Calculated properties

Compound  Symmetry  System  Functional  Remark  Result  measured
C5 Ta4 Zr1  #71  -  GGA-PBE  -  near-Fermi-level density of states (DOS, window half-width ≈ 0.2 eV) 0.279 states/eV per atom  -
Ti2TaRuAl8  Amm2  neutral Ta-on-Ti antisite (site 2 of 2), 36-atom cell, from the pure elements  PET-MAD-S 1.6 (machine-learned potential)  -  ΔE<sub>f</sub> 0.64 eV  -
Ag  Fm-3m  neutral Ag interstitial, 27-atom cell, from the pure elements  EAM (force field)  -  ΔE<sub>f</sub> 4.32 eV  -
zinc-blende CdS  -  -  GGA-PBEsol  -  unit-cell edge length a 5.833 Å; density 4.836 g/cc; mean nearest-neighbor separation 2.526 Å; average nearest-neighbor distance around S (CN = 4) 2.526 Å  a = 5.818 Å, density 4.82 g/cm³ (cubic)
θ-Al2O3  C2/m  (100) surface, 22.9 Å film  GGA-PBEsol  -  E<sub>vac</sub> − E<sub>VBM</sub> 6.83 eV  -
Co1 O3 Sn1  #148  -  HSE  -  maximum site-projected spin moment 2.623 μ_B  -
tetragonal GeS<sub>2</sub>(1 1 0)  #122  7.9 Å thick film  PBEsol+D3(BJ)  doubtful: it includes the strain energy of another functional's geometry  surface energy per unit area 0.81 J m-2  -
ordered ZnS<sub>0.4</sub>Te<sub>0.6</sub>(11-20)  #160  6.1 Å thick film  DFT-LDA  doubtful: it includes the strain energy of another functional's geometry  surface energy per unit area 0.41 J m-2  -